First-principles data

| Crystal | Symmetry | System | Method | Remark | Result | measured |
|---|---|---|---|---|---|---|
| Co$_3$PdTe$_4$ | P2/m, no. 10 | (100) plane strained biaxially by -2.4% | MACE-MPA-0 (machine-learned potential) | - | energy relative to the unstrained cell 13.67 meV/atom; mean in-plane stress, positive in tension -4.849 GPa | - |
| tantala | Pmm2, no. 25 | - | DFT-LDA | - | volume 12.0 Å³/atom | Ta2O5 (Pmmm): volume 12.73 Å³/atom (diffraction) |
| NbMo2ReS8 | - | sheet, +1% biaxial strain in its plane | HSE06 hybrid DFT | - | calculated smallest direct gap 1.636 eV | - |
| B3 zinc oxide | - | - | revPBE | - | volume 12.5 Å³/atom | ZnO (P63mc): volume 11.90 Å³/atom (298 K, diffraction) |
| NaYbS$_2$ | R-3m, no. 166 | -2% [0001] uniaxial strain | r2SCAN meta-GGA | - | lattice constant a 3.907 Å; lattice constant c 19.37 Å; density 5.061 g/cm³; mean distance to the nearest neighbour 2.734 Å; shortest distance from Na to its first shell of neighbours 2.862 Å; longest distance from Na to its first shell of neighbours 2.862 Å | unstrained NaYbS2 (α-NaFeO2 type, R-3m): a = 3.902, c = 19.91 Å (X-ray diffraction) |
| HfZrTi$_2$O$_8$ | Cm, no. 8 | +3.38% shear, axes [010] and [100] | PBE0 | - | calculated smallest direct gap 5.347 eV | - |
| ScAgOS | I-4m2, no. 119 | - | SevenNet-0 (machine-learned potential) | - | volume 16.1 Å³/atom | - |
| Sc2AuCdGe2 | Pmm2 | - | DFT (PBEsol) | - | energy of formation -0.54 eV/atom | - |
| platinum dialuminide | I4/mmm, no. 139 | (001) plane strained biaxially by -3% | DFT (PBE) | without LO-TO splitting | top optical phonon 420 cm-1 | - |
| ZrNb$_5$N$_6$ | Cmmm, no. 65 | - | WC | - | calculated band gap 0.00 eV | - |
| Ge$_3$Si$_3$N$_8$ | P-6, no. 174 | (0001) plane strained biaxially by +2.4%, remaining dimensions unchanged | DFT (PBEsol) | - | lowest optical phonon at the zone centre (negative if imaginary) 137.1 cm⁻¹; mean electronic relative permittivity 4.864 | - |
| beta-sodium disulfide | - | - | DFT (PBEsol) | - | lowest optical phonon at the zone centre (negative if imaginary) 64.46 cm⁻¹ | - |